B8 MgTe, -2% (101̄0) biaxial strain / PBEsol / calculated band-gap energy: 0.73 eV; vs experiment: unstrained MgTe (phase not stated): band gap = 3.5 eV (approximate value)
VFe₂Al in Fm3̄m, -3% [001] uniaxial strain / LDA / calculated band-gap energy: 0.00 eV
TiO₂ in P4₂/nmc / HSE06 / calculated band-gap energy: 3.99 eV; vs experiment: TiO2 (anatase, I41/amd): band gap = 3.2 eV (bulk value)
BaPt₂Se₃ in P4₁2₁2 / LDA / calculated band-gap energy: 0.59 eV
CsTiCl₃ in P6₃/mmc / r²SCAN / calculated band-gap energy: 0.00 eV
ordered SnS₀.₆Se₁.₄ in Cm, +0.8% (010) biaxial strain / B3LYP / calculated band-gap energy: 1.64 eV
rhombohedral BiAlO₃, P1 starting geometry / HSE06@PBE / calculated band-gap energy: 4.05 eV
Cd3In2GeO8 in Cm / PBEsol / calculated band-gap energy: 0.29 eV
ordered Sn₀.₅Si₀.₅O₂ in P2, +2% [010] uniaxial strain / HSE06@PBE / calculated band-gap energy: 4.08 eV
LiCl in I4/mmm / PBE0 / calculated band-gap energy: 7.82 eV; vs experiment: LiCl (rock salt, Fm-3m): band gap = 9.4 eV (mostly low-temperature values)
CsCl-type ZrCu, +1.5% (001) biaxial strain / r²SCAN / calculated band-gap energy: 0.00 eV
HfPtS₂Se₂ in P3m1, +1% [11̄00] uniaxial strain / PBE / calculated band-gap energy: 0.49 eV
LiGaTe₂ in R3m / optB88-vdW / calculated band-gap energy: 0.00 eV; vs experiment: LiGaTe2 (chalcopyrite, I-42d): band gap = 2.31 eV
Pb2ZrHfO6 in P4mm / PBE / calculated band-gap energy: 2.18 eV
ordered Sn₀.₅Ge₀.₅O₂ in Cmmm / GLLB-SC / calculated band-gap energy: 2.42 eV
InGaAl2Sb4 in P-4m2, -2% uniaxial strain along [110] / HSE06@PBE / calculated band-gap energy: 0.88 eV
In₂GaAlO₆ in Cm, -0.8% [010] uniaxial strain / PBE / calculated band-gap energy: 1.62 eV
Cd2Zn3O5 in Imm2, on the lattice of Mg2Zn3O5 / PBE (remark: doubtful: the gap is so narrow that the bands may be crossed or inverted) / calculated band-gap energy: 0.12 eV; vs experiment: Cd0.4Zn0.6O (alloy, wurtzite, P63mc): optical gap = 2.95 eV (direct, electrodeposited polycrystalline film, optical transmission)
B6P5N in Cm / PBEsol / calculated band-gap energy: 1.08 eV
SnSb₂Te₄ in R3̄m / rev-vdW-DF2 (remark: doubtful: the gap is so narrow that the bands may be crossed or inverted) / calculated band-gap energy: 0.08 eV
TiPS₃ in R3̄ / HSE06 (remark: doubtful: a missing or small moment may come from starting with too little spin, or none) / calculated band-gap energy: 0.00 eV
1T-HfSe₂ in P3̄m1, shear strain of +3.6% between the [112̄0] and [0001] directions / PBE0 / calculated band-gap energy: 1.57 eV; vs experiment: unstrained HfSe2 (P-3m1): band gap = 1.24 eV (300 K, transmittance and thermoreflectance)
Hf₂Zr₃Ti₃Si₈ in Pmm2, at 12 gigapascals / PBEsol+SOC / calculated band-gap energy: 0.00 eV
GaAl₂ in C2/c, at 4 gigapascals / PBEsol / calculated band-gap energy: 0.00 eV
Se in P3121 / PW91 / calculated band-gap energy: 0.45 eV; vs experiment: band gap = 1.85 eV (300 K)
Si₂GeC in P4̄m2, +1.6% [110] uniaxial strain / rSCAN / calculated band-gap energy: 0.00 eV
NbPtSe₂Te₂ in P3m1 / rev-vdW-DF2 / calculated band-gap energy: 0.00 eV
CuAu-ordered AlGaAs2 in P-4m2 / PBE+D3(BJ) / calculated band-gap energy: 1.07 eV
CdS, free-standing 2D crystal / HSE06@PBE / calculated band-gap energy: 1.61 eV
In3P2As in P3m1 / r²SCAN / calculated band-gap energy: 0.61 eV
LaBiAl₂O₆ in R3 / r²SCAN / calculated band-gap energy: 3.66 eV
rhombohedral BiFeO₃ in R3c, +3% [0001] uniaxial strain / r²SCAN (remark: not the ground state) / calculated band-gap energy: 0.88 eV